| compound | space group | expt. | functional | remark | result |
|---|---|---|---|---|---|
| B5Be6Ca3FO16 | P63/m | - | r²SCAN | - | mean electron effective mass 3.80 m_e |
| CuGa2Zr6 | P-62m | - | r²SCAN | - | electrons per atom (filled shells, Zr 4d) 3.0; band centre from the Fermi level (filled shells, Zr 4d) -1.38 eV; electrons per atom (filled shells, Cu 3d) 9.5; band centre from the Fermi level (filled shells, Cu 3d) -3.91 eV; electrons per atom (filled shells, Ga 4s) 1.2; band centre from the Fermi level (filled shells, Ga 4s) -6.38 eV |
| Ag5S | Cmmm | - | r²SCAN | metallic, and in good metals electrons carry most of the heat | bulk over shear modulus 4.51; longitudinal sound speed 3.68 km/s; transverse sound speed 1.52 km/s; mean sound speed 1.72 km/s; Debye temperature 198 K; minimum lattice thermal conductivity 0.56 W/(m K) |
| S4Ta3 | C2/m | - | r²SCAN | - | bulk modulus 123 GPa |
| SrCaCuSi3 | Fmmm | - | r²SCAN | - | resistivity times mean free path along worst axis 117 ×10⁻¹⁶ Ω m² |
| Ca2LaO6Ru | Pc | - | r²SCAN | - | shear modulus 62.6 GPa; Young's modulus 164 GPa; Poisson ratio 0.31; density 5.22 g/cm³; hydrostatic bulk modulus 141 GPa; universal anisotropy index 0.32 |
| Bi2SnTe | P4/nmm | - | r2SCAN+rVV10 | - | permittivity at 633 nm (ε1) -28; permittivity at 633 nm (ε2) 26 |
| As4K7Ta | Pmn21 | band gap = 1.8 eV | HSE06 | - | calculated band gap 1.88 eV |
| CaIrY | C2/m | - | r²SCAN | - | shear modulus 23.4 GPa; Young's modulus 59.8 GPa; Poisson ratio 0.28; density 6.68 g/cm³; hydrostatic bulk modulus 36.9 GPa; universal anisotropy index 2.1 |
| Ca2Ag5Ga2 | P4/mmm | - | r²SCAN | - | nearest neighbours (Ga–Ga) 2.50 Å; nearest neighbours (Ag–Ga) 2.60 Å; nearest neighbours (Ag–Ag) 3.04 Å; nearest neighbours (Ca–Ag) 3.04 Å; nearest neighbours (Ca–Ga) 3.38 Å |
| In3Y2Zn | Pmm2 | - | r²SCAN | - | interband ε2 (3 eV) 15; interband ε2 (5 eV) 6.7 |
| Ho2Rh3Sn5 | Cmc21 | - | r²SCAN | - | nearest neighbours (Rh–Sn) 2.61 Å; nearest neighbours (Ho–Rh) 2.82 Å; nearest neighbours (Ho–Sn) 3.12 Å |